Simulation summary

Crystal; Space group; Method; Calculated band gap [eV]; observed
Cs2HfI6; Fm-3m; HSE06 hybrid DFT; 3.18; -
Li2Ga2O(BO3)2; P21/m; HSE06 hybrid DFT; 5.89; -
BiMnO3; C2/c, monoclinic; HSE06 hybrid DFT; 2.33; band gap = 0.9 eV (monoclinic distorted perovskite, powder, soft X-ray emission and absorption)
LiLuSiO4; Pbcn, orthorhombic; HSE06 hybrid DFT; 7.13; -